First-principles data

According to r2SCAN, PdPtSi2 [Pmn21] (+3% biaxial strain in the (001) plane) has a volume of 15.4 Å³/atom.

At the PBE level, Zn4SnSeTe4 [P4mm, No. 99] shows a volume of 28.6 Å³/atom.

At the GFN1-xTB (tight binding) level, InGa2PAs2 [P3m1, No. 156] (+3% uniaxial strain parallel to [11-20]) shows a volume of 24.3 Å³/atom.

At the r2SCAN level, GaSc5N6 [P-6m2] shows a volume of 13.1 Å³/atom.

According to SevenNet-0 (machine-learned potential), bcc aluminium has a volume of 16.7 Å³/atom. When Al (Fm-3m) is measured, the volume is 16.60 Å³/atom (diffraction).

At the PBE+D3(BJ) level, tellurium (Te) [C2/m, No. 12] shows a volume of 31.7 Å³/atom. Experimentally, Te (P3121) has a volume of 33.99 Å³/atom (diffraction).

According to MACE-MPA-0 (machine-learned potential), FeNi2Sn3 [Cmmm, No. 65] has a volume of 17.5 Å³/atom.

At the revPBE level, BaNi2P2 [I4/mmm] shows a volume of 19.0 Å³/atom.

According to PBEsol, magnesium silicon nitride (MgSiN2) [P3m1, No. 156] (P = 12 GPa) has a volume of 10.2 Å³/atom.

At the rigid-ion Morse (force field) level, manganese metatitanate-II (+1.5% (0001) biaxial strain) shows a volume of 11.0 Å³/atom. When unstrained MnTiO3 (R-3) is measured, the volume is 10.89 Å³/atom (diffraction).

According to PBE, tetrasodium silicate (Na4SiO4) [P-1, No. 2] has a volume of 13.3 Å³/atom. When it is measured, the volume is 12.71 Å³/atom (diffraction).

According to PBEsol, KNaCr2Se4 [C2/m, No. 12] (without spin polarization) has a volume of 19.4 Å³/atom.

At the PBEsol level, SrZn2As2 [P-3m1] shows a volume of 21.9 Å³/atom.

According to PET-OMat-S (machine-learned potential), Ga4Sb3P [P-43m] has a volume of 27.6 Å³/atom.

At the PET-OMat-S (machine-learned potential) level, Ta2W2Mo [I4mm] (+2% biaxial strain in the (001) plane) shows a volume of 17.2 Å³/atom.

At the PBEsol level, cubic CaTiO3 [Pm-3m] (at 8 GPa) shows a volume of 10.9 Å³/atom. Experimentally, CaTiO3 (Pnma) at ambient pressure has a volume of 11.17 Å³/atom (diffraction).

At the MACE-MPA-0 (machine-learned potential) level, ilmenite-type SnTiO3 [R-3, No. 148] shows a volume of 16.1 Å³/atom.

According to PBE, TiZrN2 [P4/mmm, No. 123] (P = 8 GPa) has a volume of 10.7 Å³/atom.

At the PBE+D3(BJ) level, B1 zinc monoxide shows a volume of 10.0 Å³/atom. In the lab, ZnO (P63mc) shows a volume of 11.90 Å³/atom (298 K, diffraction).

At the PBE level, hafnium(III) nitride (HfN) [P-6m2, No. 187] shows a volume of 12.0 Å³/atom. In the lab, HfN (Fm-3m) shows a volume of 11.53 Å³/atom (diffraction).

According to PET-OMAD-S (machine-learned potential), SrCaCd4As4 [C2/m, No. 12] has a volume of 24.3 Å³/atom.

According to PBEsol, GeSi2O6 [C222, No. 21] (+2.4% (001) biaxial strain) has a volume of 14.9 Å³/atom.

According to PW91, B1 zirconium(III) nitride (+2% uniaxial strain parallel to [110]) has a volume of 12.3 Å³/atom. As measured, unstrained ZrN (Fm-3m) has a volume of 11.99 Å³/atom (diffraction).

At the r2SCAN level, AuTe2I [Pmma] (+1.2% biaxial strain in the (001) plane) shows a volume of 32.4 Å³/atom. Measurements on unstrained AuTe2I (Pmma) find a volume of 30.24 Å³/atom (diffraction).